First-principles data

DFT (PBE) predicts that ScAlGa2N4 [R3m, no. 160] (-0.8% biaxial strain parallel to (0001)) has a static relative permittivity of 46.4.

DFT (PBEsol) gives Nb2V2GeSi [P4mm] an electronic DOS in a window of about ±0.2 eV centered on the Fermi energy of 0.517 states/eV per atom.

HSE06@PBE predicts that a sheet of MgZnPI (+3% uniaxial strain in its plane, at right angles to a shortest lattice vector) (remark: doubtful) has an EA of 1.91 eV.

LAK gives PbSiPSb [R3m, no. 160] (remark: doubtful: it includes the strain energy of another functional's geometry) a formation energy of 0.02 eV per atom.

r2SCAN meta-GGA gives α-CsSnI3 [Pm-3m] an average volume per atom of 48.7 Å^3/atom. In the lab, CsSnI3 (Pnma) shows a volume of 43.59 Å³/atom (300 K, diffraction).

PW91 gives LiCoAl2 [Fm-3m, no. 225] an electronic DOS in a window of about ±0.2 eV centered on the Fermi energy of 0.557 states/eV per atom and an average Fermi velocity of 5.192 10⁵ m/s.

DFT (PBEsol) gives Mn2OTe [Pmm2] a net magnetic moment μ of 0.00 Bohr magnetons per atom.

PET-OMat-S (machine-learned potential) gives FeNi5 [P-3m1, no. 164] a lowest Γ-point phonon frequency excluding acoustic modes (imaginary reported as negative) of 74.89 cm-1.

PBE+U predicts that Co4TlGaO7 [P63/mmc, no. 194] has an a of 3.387 angstrom and a unit-cell edge length c of 32.90 angstrom.

r2SCAN meta-GGA predicts that ScRuGa2 [Fm-3m, no. 225] has an a of 6.252 angstrom, a calculated density of 7.758 g/cm³ and a mean distance to the closest neighbouring atom of 2.707 angstrom.

DFT (PBEsol) gives Ag2NiSn [Pm, no. 6] (+1.5% biaxial strain parallel to (001)) an average volume per atom of 16.5 Å^3/atom.

PET-OMat-S (machine-learned potential) predicts that TiNbCu3 [I4mm, no. 107] has a shear modulus (VRH average) of 38.34 GPa, a Young's modulus (Voigt–Reuss–Hill average) of 105.7 GPa, a C11 of 158.5 GPa, a C12 of 147.1 GPa, a C13 of 124.1 GPa and a C33 of 198.6 GPa.

GW (G₀W₀@PBE) predicts that LiBaF3 [Pm-3m] has a theoretical energy band gap of 9.88 eV. Experiment gives LiBaF3 (Pm-3m) a band gap of 9.8 eV.

r2SCAN meta-GGA gives MoSiC2 [P3m1, no. 156] (+3% strain along the [0001] axis, no transverse cell relaxation) (remark: without LO-TO splitting) a highest optical phonon frequency at Γ of 768 cm-1.

HSE06@PBE predicts that In2Al2BAs5 [Cm, no. 8] has a theoretical smallest valence-to-conduction band gap at the same k-point of 1.048 eV.

DFT (PBEsol) predicts that CrTiCN [Cm, no. 8] (+1.2% biaxial strain parallel to (001)) has a longest Ti bond length in the first coordination shell of 2.123 angstrom and an εzz (z normal to the (001) plane) of -0.690 %.

DFT (PBEsol) gives aluminum orthophosphate [I-4, no. 82] (+2.4% strain applied along the [110] axis) a theoretical energy band gap of 5.68 eV. Experimentally, unstrained AlPO4 (phase not stated) has an optical gap of 8.1 eV.

rVV10 gives Sc2Ge2Te5 [P-3m1, no. 164] a C13 of 20.48 GPa, a C33 of 54.94 GPa, a C44 of 16.94 GPa and a polycrystalline Poisson's ratio ν (Hill average) of 0.258.

TASK predicts that PbZnS2 [Cm, no. 8] (+0.75% biaxial strain parallel to (010)) has a theoretical energy band gap of 1.99 eV.

r2SCAN meta-GGA predicts that zinc blende mercuric selenide [F-43m, no. 216] (+1.5% biaxial strain parallel to (001)) has a strain-induced change in total energy of 1.309 meV/atom and a mean in-plane normal stress in the tension-positive convention of 0.494 GPa.

rev-vdW-DF2 gives HgGaSSe [R3m] (on the lattice of InGaSSe) a theoretical energy band gap of 0.00 eV.

DFT (PBEsol) gives CuPt-type In0.5Ga0.5As (biaxially strained by -1.5% in the (0001) plane, cell otherwise fixed) a strain-induced change in total energy of 6.062 meV/atom and a mean in-plane normal stress in the tension-positive convention of -2.434 GPa.

MACE-MPA-0+D3(BJ) (machine-learned potential) predicts that gamma-gallium(II) selenide [R3m, no. 160] (biaxially strained by +1.5% in the (0001) plane, cell otherwise fixed) (remark: without LO-TO splitting) has a highest optical phonon frequency at Γ of 284 cm-1. As measured, unstrained GaSe (γ, R3m) has a highest zone-centre phonon of 307.4 cm⁻¹ (single crystal, 298 K, A1 mode, Raman scattering).

DFT (PBE) gives dirhodium phosphide [Pnma, no. 62] a theoretical energy band gap of 0.00 eV. In the lab, Rh2P (C1, Fm-3m) shows a band gap of 0 eV (a metal, no gap).

MS2 predicts that a 2D sheet of ZrSeTe (in-plane strain: -1%, biaxial) has an electronic DOS in a window of about ±0.2 eV centered on the Fermi energy of 0.232 states/eV per atom, a strain-induced change in total energy of 2.549 meV/atom and a mean normal membrane stress (tension positive) of -0.601 N/m.

PET-MAD-S 1.6 (machine-learned potential) predicts that delta-WN [P-6m2] (-1.5% biaxial strain in the (0001) plane) has a strain-induced change in total energy of 8.730 meV/atom and a mean in-plane normal stress in the tension-positive convention of -9.701 GPa.

HSE06+D3(BJ) predicts that CuInSn2P4 [I-4, no. 82] (+2.4% strain applied along the [001] axis) has a theoretical smallest valence-to-conduction band gap at the same k-point of 0.935 eV.

PET-OMat-S (machine-learned potential) gives Bi2SbS3 [P-3m1, no. 164] a lowest Γ-point phonon frequency excluding acoustic modes (imaginary reported as negative) of 26.53 cm-1.

PET-MAD-S 1.6 (machine-learned potential) gives Sr3CdF8 [Pm-3m, no. 221] a lowest Γ-point phonon frequency excluding acoustic modes (imaginary reported as negative) of 51.53 cm-1.

r²SCAN+rVV10 gives gamma-pentatantalum trisilicide (-2% biaxial strain parallel to (0001)) an electronic DOS in a window of about ±0.4 eV centered on the Fermi energy of 0.539 states/eV per atom.

BLYP gives gold a C44 of 37.05 GPa. Measurements on it find a C44 of 42 GPa (cubic, single crystal, 296.5 K).

HSE06@PBE predicts that Ba2BiTaO6 [Amm2, no. 38] has a theoretical energy band gap of 1.38 eV. When Ba2BiTaO6 (R-3) is measured, the band gap is 3.2 eV (film, 40 nm, optical absorption).